First-principles data

Task: estimate the SCAN result for the titanium vanadium carbide Ti₄VC₄ (#87).
Answer: density of states within about 0.2 eV of the Fermi level 0.555 states/eV per atom

Q: What does AK13 give for the indium gallium antimonide In₅GaSb₆ (#157) (remark: doubtful: the gap is so narrow that the bands may be inverted)?
A: The hole mass (harmonic mean over directions) is 0.065 m_e.

Task: estimate the PBEsol result for the lutetium zirconium palladium antimonide LuZrPd₂Sb₂ (#164).
Answer: lowest optical phonon at the zone centre (negative if imaginary) -43.31 cm⁻¹

Task: estimate the HSE06 result for IrNi (P4/mmm).
Answer: computed band gap 0.00 eV

Q: What does TM give for NiAs-type SnCu (#194) ((10-10) in-plane biaxial strain of -1.2%)?
A: The volume is 17.9 Å³ per atom.
Experiment gives unstrained SnCu (P63/mmc) a volume of 19.33 Å³/atom (diffraction).

Q: What does LDA give for the zinc molybdenum oxide ZnMoO₄ (#88)?
A: The hole mass (harmonic mean over directions) is 1.990 m_e.

Q: What does PBEsol give for CSi₃ (#187) (+2.25% biaxial strain in (0001), no Poisson relaxation)?
A: The computed band gap is 0.00 eV.

Q: What does r2SCAN give for ordered Mg₂PtIn₀.₅Al₀.₅ (#187)?
A: The density of states within about 0.2 eV of the Fermi level is 0.300 states/eV per atom.

Task: estimate the HSE06 result for TaCr2Mn (F-43m).
Answer: density of states within about 0.2 eV of the Fermi level 0.297 states/eV per atom, mean Fermi velocity 3.279 10⁵ m/s, shear modulus (Hill average) 118.0 GPa, Young's modulus (Hill average) 307.5 GPa, elastic constant C11 512.5 GPa and elastic constant C12 132.9 GPa

Q: What does RS-DDH give for the mercury platinum chloride HgPtCl₆ (#12)?
A: The computed band gap is 3.12 eV.

Task: estimate the r2SCAN result for Ca2ZnAsSb (Cmc21).
Answer: density 4.354 g/cm³, mean distance to the nearest neighbour 2.751 Å, lattice constant a 4.323 Å, lattice constant b 16.05 Å, lattice constant c 7.524 Å and mean distance from the Zn site to its 4 nearest neighbours 2.682 Å

Q: What does rev-vdW-DF2 give for the lanthanum gallium aluminum germanide La₂GaAl₂Ge (#187) ((0001) in-plane biaxial strain of +1%)?
A: The density of states within about 0.2 eV of the Fermi level is 0.419 states/eV per atom, the energy relative to the unstrained cell is 2.330 meV/atom and the mean in-plane stress, positive in tension is 1.511 GPa.

Q: What does LDA give for the Li-Ti-Ir-Sn compound LiTiIrSn (#216)?
A: The volume is 14.9 Å³ per atom.

Q: What does r2SCAN+SOC give for Ag₄TiGeS₆ (#1) (remark: doubtful)?
A: The hole mass (harmonic mean over directions) is 1.154 m_e.

Task: estimate the PBEsol on HSE06 bands+SOC result for the magnesium tin nitride MgSnN₂ (#122) (-2% uniaxial strain parallel to [100]) (remark: doubtful).
Answer: hole mobility at 300 K (mean over directions) 38.22 cm²/(V s), hole mobility at 300 K (along the stress) 47.12 cm²/(V s) and hole mobility at 300 K (across the stress, on average) 33.77 cm²/(V s)

Q: What does r2SCAN give for Ba₄SbBr₅ (#71)?
A: The mean electron mass is 0.47 electron masses.